Calculated properties

At the DFT-PBEsol level, tetragonal ZrVN (space group P4/nmm) (at the lattice parameters of TaVN) shows an average distance from each atom to its closest neighbor of 2.083 angstrom and a mean distance d_avg of the 5 nearest atoms from the Zr site of 2.177 angstrom.
At the B3LYP level, O3-type NaCoO2 shows a calculated band gap of 4.2 eV.
At the PBEsol on HSE06 bands + spin-orbit coupling level, rhombohedral AlGaN2 (space group R-3m) shows an isotropic average of the electron mobility at T = 300 K of 541.2 cm²/(V s), an ab-plane electron mobility μe at T = 300 K of 513.7 cm²/(V s), an electron mobility (∥ c, 300 K) of 596.1 cm²/(V s), a one-third of the trace of the hole mobility tensor at 300 K of 42.13 cm²/(V s), a hole mobility perpendicular to the c axis at 300 K of 39.90 cm²/(V s) and a 300 K hole mobility along the crystallographic c axis of 46.59 cm²/(V s). Experimentally, Al0.5Ga0.5N (alloy, P63mc) has an electron mobility of 74 cm²/(V s) (film, 4.4e+18 carriers per cm³, n-type, Si-In co-doped) and an electron mobility of 33.6 cm²/(V s) (film, doped, 1.4e+18 carriers per cm³, 295 K, Hall mobility, van der Pauw Hall effect). Experimentally, Al0.5Ga0.5N (alloy, wurtzite, P63mc) has a hole mobility of 2.7 cm²/(V s) (film, 2.2e+17 carriers per cm³, p-type, Mg-doped, on AlN/sapphire template).
At the DFT-PBEsol level, omega-Ti (-1% equibiaxial strain in (0001)) (remark: without LO-TO splitting) shows a maximum zone-center phonon frequency (no LO-TO splitting) of 226 cm^-1.
At the WC level, cubic Cd3Pb (space group Pm-3m) (remark: doubtful) shows an average DOS within approximately ±0.4 eV of the Fermi level of 0.413 states/eV per atom.
According to TASK, Zn2STe (space group P-4m2) (+2.4% biaxial strain in the (001) plane) has a calculated smallest valence-to-conduction band gap at the same k-point of 2.330 eV.
At the DFT-PBEsol level, NiCu2In (space group F-43m) (on the lattice of NiCu2Al) shows a calculated band gap of 0.0 eV.
According to DFT-r2SCAN, TaHfC2 (space group P-3m1) (remark: without LO-TO splitting) has a maximum zone-center phonon frequency (no LO-TO splitting) of 655 cm^-1.
According to DFT-PBEsol, trigonal Hf2TaC2N (space group P-3m1) has an average DOS within approximately ±0.2 eV of the Fermi level of 0.245 states/eV per atom, a VRH shear modulus G of 204.0 GPa, an isotropic Young's modulus in the Voigt–Reuss–Hill (VRH) scheme of 496.9 GPa, an elastic constant C11 of 550.4 GPa, an elastic constant C12 of 143.4 GPa and an elastic constant C13 of 182.8 GPa.
According to vdW-DF-cx, cubic SrF2 (+0.75% equibiaxial strain in (110)) has an atomic volume of 16 Å3/atom. As measured, unstrained SrF2 (Fm-3m) has a volume of 15.54 Å³/atom (diffraction).
At the DFT-HSE06 level, NaCl-type BaS (+1% equibiaxial strain in (001)) shows a calculated smallest valence-to-conduction band gap at the same k-point of 3.238 eV. In the lab, unstrained BaS (NaCl structure, Fm-3m) shows a smallest direct gap of 3.94 eV (2 K, at X).
According to PET-MAD-S 1.6 (machine-learned potential), rhombohedral TaSiC2 (space group R-3m) (remark: without LO-TO splitting) has a maximum zone-center phonon frequency (no LO-TO splitting) of 819 cm^-1.